r²SCAN run on triclinic Al2Au5Ga2 (P-1, triclinic) finished: mean atomic volume = 18 Å^3/atom
r²SCAN run on Ra4Cu2Sc2O9 (Fmmm) finished: mean atomic volume = 17 Å^3/atom
r²SCAN run on tetragonal Cu2Se2Sr (I4/mmm, tetragonal) finished: mean atomic volume = 20 Å^3/atom
r2SCAN+rVV10 run on triclinic C11H15ClN2O3S (P-1, triclinic) finished: mean atomic volume = 9 Å^3/atom
r²SCAN run on orthorhombic InO6Pd3 (Cmmm, orthorhombic) finished: mean atomic volume = 12 Å^3/atom
r²SCAN run on orthorhombic AlCu4Si (Cmcm, orthorhombic) finished: mean atomic volume = 13 Å^3/atom
r2SCAN+U run on monoclinic GdMnO6Te (C2/c, monoclinic) finished: mean atomic volume = 13 Å^3/atom
r²SCAN run on monoclinic As4Ni4Ti2Zr (Pm, monoclinic) finished: mean atomic volume = 15 Å^3/atom
r2SCAN+U run on orthorhombic Ca2CoFe7O24Sr6 (Cmm2, orthorhombic) finished: mean atomic volume = 11 Å^3/atom
r2SCAN+rVV10 run on tetragonal BaSSe2 (P-421m, tetragonal) finished: mean atomic volume = 27 Å^3/atom
r²SCAN run on KMg3AlSi3O10(OH)2 (P1) finished: mean atomic volume = 11 Å^3/atom
r2SCAN+U run on VO2 (Imm2) finished: mean atomic volume = 11 Å^3/atom [measured: VO2 (P21/c): volume = 9.84 Å³/atom (diffraction)]
r2SCAN+U+rVV10 run on trigonal Cl9Hg2MnRb3 (P-3m1, trigonal) finished: mean atomic volume = 28 Å^3/atom
r2SCAN+rVV10 run on monoclinic C2H6O6Zn (P21/c, monoclinic) finished: mean atomic volume = 9 Å^3/atom [measured: volume = 9.51 Å³/atom (213 K, diffraction)]
r2SCAN+rVV10 run on rhombohedral As2CaCe (R-3m, rhombohedral) finished: mean atomic volume = 26 Å^3/atom
r²SCAN run on tetragonal AlHf2Ta (P4/mmm, tetragonal) finished: mean atomic volume = 19 Å^3/atom
r²SCAN run on trigonal Ce5Cu19P12 (P31m, trigonal) finished: mean atomic volume = 15 Å^3/atom
r2SCAN+rVV10 run on monoclinic Br4CsPa (C2/m, monoclinic) finished: mean atomic volume = 38 Å^3/atom
r2SCAN+rVV10 run on orthorhombic Br2Yb (Pbca, orthorhombic) finished: mean atomic volume = 29 Å^3/atom [measured: Br2Yb (Pnnm): volume = 33.46 Å³/atom (diffraction)]
r²SCAN run on monoclinic Au2Ga3La2 (C2/m, monoclinic) finished: mean atomic volume = 22 Å^3/atom
r²SCAN run on rhombohedral Li4S8Ti3U (R-3m, rhombohedral) finished: mean atomic volume = 18 Å^3/atom
r²SCAN run on Mg3Cu2 (R-3) finished: mean atomic volume = 17 Å^3/atom
r²SCAN run on orthorhombic Ir3Li (Imm2, orthorhombic) finished: mean atomic volume = 14 Å^3/atom [measured: volume = 13.57 Å³/atom (diffraction)]
r²SCAN run on tetragonal Pt3Tc (I4/mmm, tetragonal) finished: mean atomic volume = 15 Å^3/atom
r2SCAN+rVV10 run on rhombohedral S3SnSr (R-3, rhombohedral) finished: mean atomic volume = 26 Å^3/atom
r²SCAN run on YSc2Al2 (P4/mbm) finished: mean atomic volume = 23 Å^3/atom
r2SCAN+U+rVV10 run on hexagonal Cl9Rb3W2 (P63/mmc, hexagonal) finished: mean atomic volume = 27 Å^3/atom
r2SCAN+rVV10 run on triclinic C12H8O3S (P-1, triclinic) finished: mean atomic volume = 10 Å^3/atom [measured: volume = 10.34 Å³/atom (150 K, diffraction)]
r²SCAN run on tetragonal NbTeTi2 (P4/mmm, tetragonal) finished: mean atomic volume = 18 Å^3/atom
r²SCAN run on Ca5La (P-6m2) finished: mean atomic volume = 43 Å^3/atom
r²SCAN run on cubic perovskite BaO3Ru (Pm-3m, cubic) finished: mean atomic volume = 13 Å^3/atom [measured: BaO3Ru (R-3m): volume = 13.78 Å³/atom (diffraction)]
r²SCAN run on orthorhombic GaSn3Sr4 (Pmm2, orthorhombic) finished: mean atomic volume = 34 Å^3/atom